First-principles data

| Compound | Space group | Case | Functional | Remark | Result | measured |
|---|---|---|---|---|---|---|
| C4Se6 | P21/c | under 4 GPa pressure | rVV10 | - | lattice constant a 5.886 Å; lattice parameter b 6.662 Å; unit-cell edge length c 10.23 Å; density ρ 4.511 g/cm^3; nearest-neighbor distance averaged over all atoms 1.757 Å; min. C–1NN distance 1.356 Å | - |
| Sc3Pt2Ga | Immm | (010) plane strained biaxially by +0.5% | r2SCAN | - | lattice constant a 3.571 Å; lattice parameter b 4.299 Å; unit-cell edge length c 14.75 Å; density ρ 8.723 g/cm^3; nearest-neighbor distance averaged over all atoms 2.730 Å; min. Ga–1NN distance 2.794 Å | - |
| MgZn3STe3 | Amm2 | +1% strain applied along the [100] axis | HSE06 | - | lattice constant a 4.316 Å; lattice parameter b 8.555 Å; unit-cell edge length c 12.04 Å; density ρ 4.745 g/cm^3; nearest-neighbor distance averaged over all atoms 2.561 Å; min. Zn–1NN distance 2.425 Å | - |
| Sr2Zn2As3 | C2/m | (001) plane strained biaxially by -1.2% | r2SCAN | - | lattice constant a 16.09 Å; lattice parameter b 4.232 Å; unit-cell edge length c 11.98 Å; density ρ 5.326 g/cm^3; nearest-neighbor distance averaged over all atoms 2.689 Å; min. Sr–1NN distance 3.063 Å | Sr2Zn2As3 (C2/m): a = 16.212, b = 4.275, c = 11.955 Å (on the paper's own axes) |
| Hf2WTiO8 | C222 | - | r2SCAN | - | lattice constant a 5.556 Å; lattice parameter b 10.12 Å; unit-cell edge length c 5.557 Å; density ρ 7.618 g/cm^3; nearest-neighbor distance averaged over all atoms 2.007 Å | - |
| C4H6O2Se2 | P-1 | - | r²SCAN+D3(BJ) | doubtful: two programs disagree under rVV10 | lattice constant a 5.517 Å | - |
| iodotrifluoromethane (CIF3) | Cmc21 | (010) plane strained biaxially by -0.75% | HSE06+D3 | - | lattice constant a 8.029 Å; lattice parameter b 10.81 Å; unit-cell edge length c 4.884 Å; density ρ 3.069 g/cm^3; nearest-neighbor distance averaged over all atoms 1.495 Å; min. C–1NN distance 1.334 Å | - |
| Nb5Ir7 | Pmm2 | -1.2% uniaxial strain along [010] | r2SCAN | - | lattice constant a 2.837 Å; lattice parameter b 13.55 Å; unit-cell edge length c 4.849 Å; density ρ 16.13 g/cm^3; nearest-neighbor distance averaged over all atoms 2.737 Å; min. Ir–1NN distance 2.704 Å | - |
| Nb2Co2SiGe | P-4m2 | -1.2% uniaxial strain along [001] | HSE06 | - | lattice constant a 3.972 Å; unit-cell edge length c 5.533 Å; density ρ 7.692 g/cm^3; nearest-neighbor distance averaged over all atoms 2.415 Å; min. Co–1NN distance 2.405 Å; maximum first-shell Co–neighbour separation r_max 2.435 Å | - |
| InGaMgO4 | R3m | (0001) plane strained biaxially by +0.8% | r2SCAN | - | lattice constant a 3.370 Å; unit-cell edge length c 25.09 Å; density ρ 5.508 g/cm^3; nearest-neighbor distance averaged over all atoms 1.987 Å; min. O–1NN distance 1.920 Å; maximum first-shell O–neighbour separation r_max 2.195 Å | - |
| Ti4InN2S | P-6m2 | (11-20) plane strained biaxially by -1.2% | r2SCAN | - | lattice constant a 3.111 Å; unit-cell edge length c 12.33 Å; density ρ 5.832 g/cm^3; nearest-neighbor distance averaged over all atoms 2.236 Å; min. Ti–1NN distance 2.062 Å; maximum first-shell Ti–neighbour separation r_max 2.131 Å | - |
| Ba2LiAg3Sn4 | P-4m2 | - | r2SCAN | - | lattice constant a 4.817 Å; unit-cell edge length c 11.56 Å; density ρ 6.684 g/cm^3; nearest-neighbor distance averaged over all atoms 2.981 Å | - |
| AgZnAlSe3 | Cm | 71% unlike-species pairs, Cm ordering | HSE06 | - | lattice constant a 13.60 Å; lattice parameter b 4.011 Å; unit-cell edge length c 5.938 Å; density ρ 4.981 g/cm^3; nearest-neighbor distance averaged over all atoms 2.436 Å | - |
| B2AsBi | R3m | +2% strain applied along the [11-20] axis | r2SCAN | - | lattice constant a 3.647 Å; unit-cell edge length c 35.67 Å; density ρ 7.323 g/cm^3; nearest-neighbor distance averaged over all atoms 2.158 Å; min. Bi–1NN distance 2.280 Å; maximum first-shell Bi–neighbour separation r_max 2.394 Å | - |
| TlBi2 | P6/mmm | - | r2SCAN | - | lattice constant a 5.694 Å; unit-cell edge length c 3.442 Å; density ρ 10.69 g/cm^3; nearest-neighbor distance averaged over all atoms 3.339 Å | a = 5.68, c = 3.37 Å (hexagonal AlB2-type, powder XRD) |
| Cd3BeS2Te2 | Pm | (001) plane strained biaxially by +1.5% | HSE06 | - | lattice constant a 7.404 Å; lattice parameter b 4.292 Å; unit-cell edge length c 7.386 Å; density ρ 5.037 g/cm^3; nearest-neighbor distance averaged over all atoms 2.427 Å; min. Te–1NN distance 2.448 Å | - |
| Y3Ru2Zn4 | C2/m | (001) plane strained biaxially by +2% | r2SCAN | - | lattice constant a 11.07 Å; lattice parameter b 4.218 Å; unit-cell edge length c 8.432 Å; density ρ 6.812 g/cm^3; nearest-neighbor distance averaged over all atoms 2.669 Å; min. Y–1NN distance 2.876 Å | - |
| α-dimagnesium tricarbide | - | - | HSE06 | - | lattice constant a 5.266 Å; lattice parameter b 6.395 Å; unit-cell edge length c 3.717 Å; density ρ 2.246 g/cm^3; nearest-neighbor distance averaged over all atoms 1.668 Å; min. Mg–1NN distance 2.190 Å | a = 5.279 Å (powder X-ray diffraction, on the paper's own axes), density = 2.204 g/cm³ (X-ray) |
| Cd3Zn3SeTe5 | P2/m | at 4.5 GPa | r2SCAN | - | lattice constant a 7.034 Å; lattice parameter b 4.033 Å; unit-cell edge length c 9.945 Å; density ρ 7.360 g/cm^3; nearest-neighbor distance averaged over all atoms 2.775 Å; min. Zn–1NN distance 2.718 Å | - |
| BaSr2Ti3O9 | P-3m1 | +0.8% strain applied along the [11-20] axis | r2SCAN | - | lattice constant a 5.581 Å; unit-cell edge length c 6.812 Å; density ρ 5.398 g/cm^3; nearest-neighbor distance averaged over all atoms 2.129 Å; min. Ba–1NN distance 2.790 Å; maximum first-shell Ba–neighbour separation r_max 2.815 Å | - |
| Nb2Mn2FeAl | Cmcm | - | PBEsol | - | lattice constant a 4.796 Å; lattice parameter b 8.418 Å; unit-cell edge length c 7.926 Å; density ρ 7.858 g/cm^3; nearest-neighbor distance averaged over all atoms 2.492 Å | - |
| MnCo3 | P4/mmm | - | PBEsol | doubtful | lattice constant a 2.801 Å; unit-cell edge length c 11.13 Å | - |
| C4H8N2O3 | P21 | under 3 GPa pressure | HSE06+D3 | - | lattice constant a 4.920 Å; lattice parameter b 6.300 Å; unit-cell edge length c 7.871 Å; density ρ 1.804 g/cm^3; nearest-neighbor distance averaged over all atoms 1.111 Å; min. O–1NN distance 1.244 Å | C4H8N2O3 (P21): a = 5.062, b = 6.7, c = 8.054 Å (single crystal, 90 K, single-crystal X-ray diffraction, on the paper's own axes) |
| In4NAs3 | P3m1 | - | r2SCAN | - | lattice constant a 4.127 Å; unit-cell edge length c 13.58 Å; density ρ 5.787 g/cm^3; nearest-neighbor distance averaged over all atoms 2.460 Å; min. N–1NN distance 2.163 Å; maximum first-shell N–neighbour separation r_max 2.432 Å | - |
| V3Cu | Cmmm | - | r2SCAN | - | lattice constant a 3.092 Å; lattice parameter b 3.892 Å; unit-cell edge length c 8.486 Å; density ρ 7.037 g/cm^3; nearest-neighbor distance averaged over all atoms 2.485 Å | - |
| C20H14N2 | P-1 | under 1 GPa pressure | HSE06+D3 | - | lattice constant a 5.601 Å; lattice parameter b 8.597 Å; unit-cell edge length c 12.94 Å; density ρ 1.521 g/cm^3; nearest-neighbor distance averaged over all atoms 1.142 Å; min. C–1NN distance 1.081 Å | C20H14N2 (P-1): a = 5.75, b = 8.853, c = 13.142 Å (single crystal, 293 K, single-crystal X-ray diffraction, on the paper's own axes) |
| AlB3N2P2 | Pmm2 | - | PBEsol | - | lattice constant a 2.714 Å; lattice parameter b 3.431 Å; unit-cell edge length c 10.03 Å; density ρ 2.655 g/cm^3; nearest-neighbor distance averaged over all atoms 1.658 Å | - |
| SbGa3Se4Te2 | Cm | +1.6% strain applied along the [100] axis | r2SCAN | - | lattice constant a 13.69 Å; lattice parameter b 3.981 Å; unit-cell edge length c 12.98 Å; density ρ 4.960 g/cm^3; nearest-neighbor distance averaged over all atoms 2.466 Å; min. Ga–1NN distance 2.381 Å | - |
| Fe4Ti3Si | Im-3m | under 5 GPa pressure | r2SCAN | - | lattice constant a 5.721 Å; density ρ 7.007 g/cm^3; nearest-neighbor distance averaged over all atoms 2.477 Å; min. Ti–1NN distance 2.477 Å; maximum first-shell Ti–neighbour separation r_max 2.477 Å; ΔV/V0 -2.124 % | - |
| B2NSb | - | sheet | r2SCAN | - | lattice constant a 5.072 Å; lattice parameter b 5.298 Å; nearest-neighbor distance averaged over all atoms 1.653 Å; z_max − z_min of the atomic positions 2.795 Å; min. N–1NN distance 1.462 Å; maximum first-shell N–neighbour separation r_max 1.463 Å | - |
| TiHf2TaSi4 | Pmmm | - | r2SCAN | - | lattice constant a 3.721 Å; lattice parameter b 4.624 Å; unit-cell edge length c 7.537 Å; density ρ 8.938 g/cm^3; nearest-neighbor distance averaged over all atoms 2.622 Å | - |
| arsenious oxide (As2O3) | P63mc | under 12 GPa pressure | r2SCAN | - | lattice constant a 6.877 Å; unit-cell edge length c 5.131 Å; density ρ 6.254 g/cm^3; nearest-neighbor distance averaged over all atoms 1.854 Å; mean radius of the first coordination shell around the arsenic site 2.177 Å | As2O3 (cubic, Fd-3m) at ambient pressure: density = 3.86 g/cm³ |